DFT results

WC gives Al₃As₂Sb (space group I4̄m2) ((001) plane strained biaxially by -1.5%) a calculated band gap of 1.0 eV.
hybrid DFT (HSE06) gives MgS (space group F-43m) a calculated band gap of 4.5 eV.
DFT (LDA) predicts that V₅Mo (space group P3̄m1) has a calculated band gap of 0.0 eV.
DD-PBE0 predicts that NbTe₂Br₂ (space group P1̄) (lattice fixed to that of NbSe₂Br₂) has a calculated band gap of 0.8 eV.
sX-LDA predicts that Mg2Si (space group Fm-3m) (+2% biaxial strain in the (111) plane) (remark: doubtful: the gap is so narrow that the bands may be crossed or inverted) has a calculated band gap of 0.1 eV. In experiments on unstrained Mg2Si (Fm-3m), the band gap is 0.77 eV (extrapolated to 0 K).
DFT (PBEsol) gives Mg4PdTl (space group I422) a calculated band gap of 0.0 eV.
hybrid DFT (HSE06) gives In₇As₂Sb₅ (space group R3m) (uniaxial [112̄0] strain of +1.5%, laterally clamped) a calculated band gap of 0.0 eV.
rVV10 predicts that BaSeI (space group Immm) (lattice fixed to that of BaTeI) has a calculated band gap of 1.6 eV.
HISS gives TaCuZn2 (space group P4/mmm) a calculated band gap of 0.0 eV.
HISS+SOC predicts that Ba₃Ti₂SnO₉ (space group P3̄m1) has a calculated band gap of 4.7 eV.
DFT (r2SCAN) predicts that KLiPdO2 (space group C2/m) has a calculated band gap of 1.7 eV.
hybrid DFT (HSE06) predicts that Sr₄PtAu (space group P1̄) has a calculated band gap of 0.0 eV.
HISS gives ZrMoSe3Te (space group P3m1) a calculated band gap of 0.0 eV.
TPSSh predicts that Na3As-type Na₃Sb has a calculated band gap of 1.1 eV. In the lab, it shows a band gap of 1.1 eV (hexagonal, n-type photocathode).
DFT (PBEsol) predicts that TiIrPt₂ (space group P4/mmm) has a calculated band gap of 0.0 eV.
optB86b-vdW predicts that PN₂F₅ (space group P1) (at 1.5 gigapascals) has a calculated band gap of 7.4 eV.
LDA (VWN) gives FrKI₂ (space group R3̄m) a calculated band gap of 3.2 eV.
hybrid DFT (HSE06) gives Fr₂Tl₂I₃Br (space group Pm) a calculated band gap of 3.8 eV.
hybrid DFT (HSE06) predicts that Cd₂Zn₂SSe₃ (space group P3m1) has a calculated band gap of 1.9 eV.
evGW0@PBEsol predicts that Sc₂InAlN₄ (space group P2/m) (+2.4% uniaxial deformation along [100]) has a calculated band gap of 2.8 eV.
AM05 predicts that BaCu₂P₂ (space group I4/mmm) has a calculated band gap of 0.0 eV.
hybrid DFT (HSE06) predicts that ordered Ga₂Te₂.₅Se₀.₅ (space group P1) has a calculated band gap of 1.6 eV.
hybrid DFT (HSE06) gives Ba₂CaWO₆ (space group C2/m) (-2% uniaxial deformation along [001]) a calculated band gap of 4.3 eV. In experiments on unstrained Ba2CaWO6 (I4/m), the optical gap is 3.6 eV (at room temperature, from the onset of optical absorption).
hybrid DFT (HSE06) gives NiPdAu₂In₈ (space group I4/mmm) (lattice fixed to that of NiPdAu₂Sn₈) a calculated band gap of 0.0 eV.